DFT results

Compound; Symmetry; System; Functional; Result; measured
GeAs2O5; P21; -; r2SCAN meta-GGA; magnetic moment 0.0 μB per atom; -
Cd4Nb2O9; P-3c1; (10-12) surface; r2SCAN meta-GGA; surface energy per unit area 1.0 J/m2; -
AgCu3I4; Pmn21, orthorhombic; -; HSE06 hybrid DFT; computed band gap 2.5 eV; -
βII-Li3VO4; -; -; DD-r2SCANH; computed band gap 7.6 eV; optical gap 3.87 eV (single crystal, UV-visible transmission edge)